Calculated properties

## SiC4 (R3m)
GFN1-xTB (tight binding) results
calculated largest eigenvalue gap in the neighborhood of the Fermi level: 0.849 eV
calculated E_gap (HOMO-LUMO): 0.849 eV

## AgKTe (P4/nmm), (1 0 0) face, 7.1 Å thick film
r²SCAN+D4 results
remark: doubtful: it includes the strain energy of another functional's geometry
specific surface energy: 0.37 J/m²

## AlGa2ScN4 (P-42m), neutral aluminum-on-scandium antisite defect, cell size N_atoms = 32
DFT (PBEsol) results
mean outward relaxation of the nearest neighbours around the defect: -0.142 Å
maximum host-atom displacement: 0.142 Å

## cubic SrTiO3 (Pm-3m), Ta substituting for Ti, 1 in 8
LDA+U results
calculated largest eigenvalue gap in the neighborhood of the Fermi level: 2.136 eV
calculated E_gap (HOMO-LUMO): 0.000 eV
measured: undoped SrTiO3 (Pm-3m): band gap = 3.2 eV (powder, photoelectrochemical photocurrent spectrum)

## indium gallium zinc oxide (R3m), substitutional aluminum impurity at the gallium site, 1 out of 4
DFT (PBE) results
unit-cell parameter a: 3.344 Å
c-axis lattice parameter: 26.10 Å
average nearest-neighbor distance at the 5-coordinate dopant site: 1.892 Å
ΔV_atom/V_atom: -1.188 %

## CeAg2As2 (P-3m1)
DFT (PBE) results
cell volume per atom: 22.4 Å³/atom

## gallium monosulfide (P63mc), atomically thin sheet, 2L
DFT (LDA) results
E_vac − E_CBM: 4.14 eV

## Co (Fm-3m), (111) surface, 18.3 Å film
DFT (PBE) results
specific surface energy: 2.06 J/m²
measured: Co (Fm-3m): mean surface energy = 1.95 J/m² (solid-vapour, near melting point)

## Zn3SSe2 (Cmc21), (1 0 0) face, 17.6 Å thick film
rSCAN results
E_vac − E_CBM: 3.66 eV

## IrCoSi2 (P21), (100) surface, 9.2 Å film
DFT (PBEsol) results
electron work function: 4.87 eV

## CuAu-ordered AlGaAs2, neutral vacancy on the gallium sublattice, relative to the pure elements, supercell of 32 atoms
DFT (PBE) results
defect formation energy: 3.60 eV

## NaKI2 (R-3m), (11-20) face, 7.1 Å thick film
DFT (r2SCAN) results
calculated band gap: 3.95 eV